First-principles data

crystal & space group & system & theory & remark & result & expt. \\
\hline
gamma-CuBr & F-43m & - & GW (G₀W₀@PBE) & - & computed smallest direct gap 1.236 eV & band gap 2.98 eV (zincblende) \\
Pb3ZnSe4 & R-3m & at 6 GPa & PBEsol & - & volume 23.6 Å³ per atom & - \\
Hf2ZrMoN4 & P3m1 & applied [1-100]–[0001] shear of +2.4% & PBEsol & - & density of states within about 0.2 eV of the Fermi level 0.394 states/eV per atom; energy relative to the unstrained cell 3.068 meV/atom; shear stress 3.635 GPa & - \\
B2 IrAl & Pm-3m & - & PBE & doubtful: the smearing may have much effect on the result & transverse speed of sound in a polycrystal 2.619 km/s; elastic Debye temperature 365.0 K & - \\
HfZrO4 & R-3m & at 3 GPa & r2SCAN & - & lowest optical phonon at the zone centre (negative if imaginary) 111.4 cm⁻¹ & - \\
RuCo2Ni2Si10 & I4mm & - & r2SCAN & - & density of states within about 0.4 eV of the Fermi level 0.264 states/eV per atom & - \\
TiMo5N6 & C2/m & - & PBE & - & formation energy -0.66 eV per atom & - \\
Pb3BrI5 & P3m1 & - & rVV10 & - & formation energy -1.02 eV per atom & - \\
24R-silicon carbide & - & +2.4% (10-10) biaxial strain & PBE & - & lattice constant a 3.097 Å; lattice constant c 62.18 Å; density 3.046 g/cm³; mean distance to the nearest neighbour 1.903 Å; shortest distance from C to its first shell of neighbours 1.902 Å; longest distance from C to its first shell of neighbours 1.944 Å & unstrained SiC (27R, R3m): a = 3.08, c = 68 Å; unstrained SiC (2H wurtzite, P63mc): density 3.2 g/cm³ (single crystal, X-ray density, X-ray diffraction) \\
ordered Hf1.5Zr0.5NbN3 & P3m1 & -1.2% (0001) biaxial strain & r2SCAN & - & lattice constant a 3.138 Å; lattice constant c 15.77 Å; density 11.07 g/cm³; mean distance to the nearest neighbour 2.222 Å; shortest distance from Hf to its first shell of neighbours 2.196 Å; longest distance from Hf to its first shell of neighbours 2.259 Å & - \\
Hf3ZrN4 & Pm-3m & - & r2SCAN & - & bulk modulus 285 GPa & - \\
VGe3 & Pm-3n & +2.4% uniaxial strain along [111] & RPBE & - & net magnetic moment 0.40 μB per atom & - \\
GeSSe & - & two-dimensional (2D) nanosheet, lattice parameters set to SnSSe values & PBE & doubtful & electron affinity 6.24 eV & - \\
ReVS2Se2 & P-6m2 & - & PBE+D3(BJ) & - & density of states within about 0.2 eV of the Fermi level 0.708 states/eV per atom & - \\
InAlO3 & R3c & +1% (0001) biaxial strain & PET-OMat-S (machine-learned potential) & - & volume 10.7 Å³ per atom & - \\
ordered Ba0.875Ca0.125ZrO3 & Pm-3m & - & SevenNet-l3i5+D3(BJ) (machine-learned potential) & - & volume 15.0 Å³ per atom & - \\
CdSb & Pbca & - & r2SCAN+D4 & - & volume 29.0 Å³ per atom & volume 28.46 Å³/atom (diffraction) \\
A-lanthana & - & - & PBEsol & doubtful & mean electron effective mass 1.28 electron masses & - \\
Fe2Si & P63/mmc & at 6 GPa & PBEsol & - & volume 10.7 Å³ per atom & - \\
TiSi3O8 & P3m1 & - & PBEsol & - & density 1.924 g/cm³; mean distance to the nearest neighbour 1.628 Å; lattice constant a 5.377 Å; lattice constant c 8.968 Å; mean distance from the Ti site to its 4 nearest neighbours 1.778 Å & - \\
germanium monoselenide & P6_3mc & - & PBE & doubtful: it includes the strain energy of another functional's geometry & energy relative to the rocksalt structure 101.7 meV/atom & - \\
LuNaSSe & I4_1md & [110] axis strained uniaxially by +1.5% & r2SCAN+D3(BJ)-ATM & - & lowest optical phonon at the zone centre (negative if imaginary) 59.82 cm⁻¹; mean electronic relative permittivity 5.594; long-wavelength refractive index (mean over directions) 2.365 & - \\
ordered Sn0.5Si0.5O2 & C2 & +3% (100) biaxial strain & PBE & - & longest distance from Si to its first shell of neighbours 1.642 Å; strain normal to the (100) plane -0.414 % & - \\
ordered Na0.75Li0.25NbO3 & C2 & -0.75% (001) biaxial strain & PET-MAD-S 1.6 (machine-learned potential) & - & energy relative to the unstrained cell 1.196 meV/atom; mean in-plane stress, positive in tension -1.909 GPa & - \\